compound, space group, case, functional, remark, result, observed
V6GeSb, Pm-3, -, PBEsol+DMFT, -, largest lasting moment of a d shell in the paramagnet 0.229 μB; largest instantaneous moment of a d shell 1.898 μB, -
ScIn6GaN8, C2/m, "neutral Ga-on-In antisite (site 2 of 3), 32-atom cell, from the pure elements", r2SCAN+rVV10, -, formation energy -0.04 eV, -
ZrPd2O6, P-31m, -, HSE06 hybrid DFT, -, lattice constant a 5.055 Å; lattice constant c 4.528 Å; density 6.630 g/cm³; mean distance to the nearest neighbour 1.986 Å; shortest distance between two atoms 1.971 Å, -
(110) Sr2Ir surface, Fm-3m, 12.6 Å film, rev-vdW-DF2, -, work function 2.97 eV, -
CrNi2, I4/mmm, -, DFT-LDA, -, volume 10.2 Å³ per atom, -
InGaSTe, P-3m1, "nanosheet, 3 layers", rVV10, doubtful, work function 5.36 eV, -
(10-10) MnAl5 surface, P-62m, 16.2 Å film, PET-OMat-S (machine-learned potential), -, surface energy 1.19 J/m², -
Rb4SeTe, R-3m, -, PET-MAD-S 1.6 (machine-learned potential), -, lowest optical phonon at the zone centre (negative if imaginary) 35.22 cm⁻¹, -
MnRhCoZn, F-43m, "neutral Co-on-Zn antisite, 32-atom cell", r2SCAN meta-GGA, -, density of states within about 0.4 eV of the Fermi level 0.879 states/eV per atom; spin polarisation near the Fermi level -30.23 %; net spin moment of the cell 45.49 μB; largest spin moment on one atom 3.742 μB, -
Zr2Ta2WC5, Cm, "point defect Va_C (q = 0) (site 3 of 5), 30-atom cell, from the pure elements", HSE06 hybrid DFT, doubtful: it includes the strain energy of another functional's geometry, formation energy 0.85 eV, -
CaPd2Zn2, I4/mmm, -, HSE06 hybrid DFT, doubtful: it includes the strain energy of another functional's geometry, formation energy -0.67 eV per atom, -
Li3CeBi2, P-3m1, -, r2SCAN meta-GGA, -, volume 24.2 Å³ per atom, "volume 23.63 Å³/atom (200 K, diffraction)"
La9ScSn2, P4/mmm, -, HSE06 hybrid DFT, -, density of states within about 0.4 eV of the Fermi level 1.070 states/eV per atom, -
(101) Y5CuGa4 surface, P4/mmm, 3.4 Å film, DFT (PBEsol), -, work function 3.52 eV, -
In5GaNP4As, R3, -, HSE06 hybrid DFT, -, formation energy -0.26 eV per atom, -
HfTa2Ge2, P4/mbm, -, SCAN+rVV10, -, volume 16.6 Å³ per atom, -
In5AlP6, C2, "Sn substituting for P (site 3 of 3), 1 in 18", DFT (PBEsol), doubtful: it relaxed to a cell whose proportions differ from the given one's by over 8%, substitution energy 1.90 eV, -
Ga8Sn, I4/mmm, -, DFT (PBEsol), -, density of states within about 0.2 eV of the Fermi level 0.385 states/eV per atom, -
BaSO4, Pnma, "(100) surface, 4.4 Å film", r2SCAN meta-GGA, -, ionization potential 6.92 eV, -
VPt3S2Se6, Pm, "nanosheet, 1 layer", rVV10, -, mean distance to the nearest neighbour 2.469 Å; height between the outermost atoms 3.245 Å; lattice constant a 3.654 Å; lattice constant b 12.42 Å, -
(110) Ca4Mg surface, P-421c, 9.9 Å film, r2SCAN meta-GGA, -, mean distance to the nearest neighbour 3.445 Å; distance between the film's outermost nuclei 8.737 Å; shortest distance between two atoms 3.339 Å, -
(110) Pb3S2I2 surface, C2/m, 12.3 Å film, r2SCAN+SOC, -, calculated smallest direct gap 1.801 eV, -
Pt3TeSe3S2, Cm, -, TM, doubtful: it includes the strain energy of another functional's geometry, formation energy -0.35 eV per atom, -
Rb2LiVS4, Fddd, "point defect Sn_V, 1 in 4", r2SCAN meta-GGA, doubtful, net spin moment of the cell 0.344 μB; largest spin moment on one atom 0.149 μB, -
(11-20) CdHgTe2 surface, P3m1, 11.5 Å film, PET-OMat-S (machine-learned potential), -, surface energy 0.11 J/m², -
Ta2Se, P4/nmm, "point defect N_Se, 1 in 8", HSE12s, -, density of states within about 0.4 eV of the Fermi level 0.401 states/eV per atom, -
LaZrTe3, C2/m, "Ti substituting for Zr, 1 in 6", r2SCAN meta-GGA, -, lattice constant a 15.78 Å; lattice constant b 4.208 Å; lattice constant c 11.62 Å; mean distance from the doped site to its 6 nearest neighbours 2.908 Å; change in volume per atom -0.338 %, -
Sr2OI2, Ibam, "Br substituting for I, 1 in 12", HSE06 hybrid DFT, -, lattice constant a 7.676 Å; lattice constant b 12.92 Å; lattice constant c 6.467 Å; mean distance from the doped site to its 10 nearest neighbours 3.637 Å; change in volume per atom -0.872 %, -
(100) Ca2CdBi2 surface, Cmc21, 9.5 Å film, vdW-DF3-opt1, -, ionization potential 4.18 eV, -
ThCo, -, "(001) film, about 8 Å thick, with Ir for the outermost Co", DFT (PBEsol), -, density of states within about 0.2 eV of the Fermi level 0.689 states/eV per atom, -
MnS2O6F2, P-3, -, r2SCAN+D3(BJ), -, volume 13.8 Å³ per atom, -
(100) Co2Pt5Ni3 surface, C2/m, 16.3 Å film, r2SCAN meta-GGA, -, density of states within about 0.2 eV of the Fermi level 0.839 states/eV per atom; spin polarisation near the Fermi level -60.19 %; largest spin moment on one atom 2.269 μB, -